First-principles data

At the HSE12s level, MgHg2Zn2Te5 in R3m, No. 160 (43% unlike-species pairs, R3m ordering) shows a calculated E_gap of 1.14 eV.

At the DFT-r2SCAN level, Ba2CoAu in R3m, No. 160 (in the Ba2IrAu lattice) shows a calculated E_gap of 0.00 eV.

At the DFT-PBEsol level, HfTa2Co3Zn6 in Cmm2, No. 35 (in the HfTa2Rh3Zn6 lattice) shows a N(E) within ~0.4 eV of E_F of 0.678 states/eV per atom.

At the GFN1-xTB (tight binding) level, cubic InN shows a total-energy difference E − E_R3m of -3.56 meV per atom.

In the lab, unstrained BaO (phase not stated) shows an electron mass of 0.59 m_e (600 K, Hall mobility). At the DFT-PBEsol level, B8 BaO (ε_biax = -3% in the (10-10) plane) shows an average electron effective mass of 0.52 m₀.

At the DFT-PBEsol level, Fe2PtNi3 in R-3m, No. 166 shows a density of 11.59 g cm⁻³, a mean nearest-neighbor separation of 2.501 Å, a cell length a of 5.069 Å, a unit cell dimension c of 18.65 Å and an average distance from the Fe site to its 12 nearest neighbors of 2.522 Å.

According to DFT-PBEsol, Sr2La2CoW2O12 in R-3m, No. 166 has a N(E) within ~0.4 eV of E_F of 0.192 states/eV per atom, a spin polarization P close to the Fermi level of -85.42 % and a largest atomic spin magnetic moment of 2.527 μB.

When TiSe2 (P-3m1) is measured, the volume is 21.60 Å³/atom (diffraction). At the DFT-r2SCAN level, TiSe2 in Pbcn, No. 60 shows a mean atomic volume of 22.1 Å³/atom.

At the DFT-PBEsol level, Rb3CrS4 in I-43m, No. 217 shows a net spin moment of 0.12 Bohr magnetons per atom.

Experimentally, Si (phase not stated) has a band gap of 1.12 eV (near room temperature). At the LC-ωPBE level, Si in P43212 shows a calculated E_gap of 5.95 eV.

At the DFT-PBEsol level, Al3Se2S in C2/m (Immm order) shows a N(E) within ~0.4 eV of E_F of 0.398 states/eV per atom.

According to DFT-r2SCAN, In2BiTe in R-3m, No. 166 has a ΔE_f of -0.18 eV/atom.